Compound	Symmetry	Method	Volume per atom [Å^3/atom]	experimental value
ScSbSe<sub>3</sub>	I4/m, No. 87	r2SCAN+rVV10	30.8	-
MnCN2	P63/mmc	r²SCAN	11.3	-
BiReO<sub>4</sub> (bismuth rhenium oxide)	Cmcm, No. 63	r²SCAN	13.3	volume = 13.20 Å³/atom (diffraction)
CuCd2GaSe4	I-42m	r²SCAN	25.2	-
Pb<sub>12</sub>Bi<sub>2</sub>Se<sub>15</sub> (lead bismuth selenide)	I4/m, No. 87	r2SCAN+rVV10	29.5	-
Ba<sub>2</sub>Mg<sub>3</sub>SnSb<sub>3</sub> (barium magnesium tin antimonide)	P-3m1, No. 164	r²SCAN	33.1	-
MgCoGa<sub>2</sub> intermetallic	I4/mmm, No. 139	r2SCAN+rVV10	13.8	-
Ge<sub>2</sub>W<sub>2</sub>Mo<sub>3</sub>N<sub>4</sub>Te<sub>6</sub>S<sub>2</sub>	P3, No. 143	HSE06	21.8	-
CuAsTeSe	C2/m, No. 12	r2SCAN+rVV10	24.8	-
YHf intermetallic	P4/nmm, No. 129	r2SCAN+D4	27.0	-
K<sub>2</sub>InHf<sub>2</sub>O<sub>2</sub>N<sub>3</sub>	R-3m, No. 166	HSE06	14.1	-
LiAgIn<sub>2</sub>Se<sub>4</sub> (lithium silver indium selenide)	I-4, No. 82	r²SCAN	27.2	-
Al<sub>9</sub>PbBi<sub>2</sub>Sb<sub>7</sub>Te	R3m, No. 160	r²SCAN	30.6	-
Ba<sub>2</sub>TiNb<sub>4</sub>O<sub>9</sub> (barium titanium niobium oxide)	P4/mmm, No. 123	r²SCAN	13.1	-
ZnIr2Se4	Fd-3m	r²SCAN	20.7	-
TlNbO2F2	Pc	r²SCAN	15.7	-
BaIr<sub>4</sub>Si<sub>4</sub> (barium iridium silicide)	I4/m, No. 87	r²SCAN	17.6	-
Ba<sub>4</sub>Bi<sub>2</sub>CdZnO<sub>12</sub>	R-3m, No. 166	r2SCAN+rVV10	14.6	-
cubic perovskite SrFeO3	Pm-3m	r²SCAN	11.2	-
Zn<sub>2</sub>AsP	Pca2<sub>1</sub>, No. 29	r2SCAN+rVV10	18.0	-
γ-Fe<sub>2</sub>SiO<sub>4</sub>	-	r2SCAN+U	10.0	volume = 9.98 Å³/atom (293 K, diffraction)
FeCo2	P-3m1	r²SCAN	11.1	-
Mg3HgPo4	P-43m	r2SCAN+rVV10	36.8	-
Ga2O3	C2/c	r²SCAN	10.3	Ga2O3 (C2/m): volume = 10.44 Å³/atom (273 K, diffraction)
MgBe<sub>2</sub>H<sub>6</sub> (magnesium beryllium hydride)	P-31m, No. 162	r²SCAN	6.8	-
rock-salt CdS	-	r2SCAN+rVV10	20.0	CdS (F-43m): volume = 24.81 Å³/atom (diffraction)
Cs2PbF6	P-3m1	r2SCAN0	19.7	-
AcIn<sub>3</sub> intermetallic	P6<sub>3</sub>/mmc, No. 194	r2SCAN+rVV10	28.8	-
AgHg<sub>2</sub>PO<sub>4</sub>	Pbam, No. 55	r²SCAN	15.6	volume = 15.33 Å³/atom (diffraction)
Na<sub>2</sub>Pt<sub>3</sub>Sb (sodium platinum antimonide)	R-3m, No. 166	r²SCAN	19.0	-
HgTi<sub>2</sub>O<sub>5</sub> (mercury titanium oxide)	P-1, No. 2	r2SCANh	12.6	-
InTe (indium telluride)	P6<sub>3</sub>/mmc, No. 194	r2SCAN+rVV10	30.0	InTe (Fm-3m): volume = 29.22 Å³/atom (diffraction)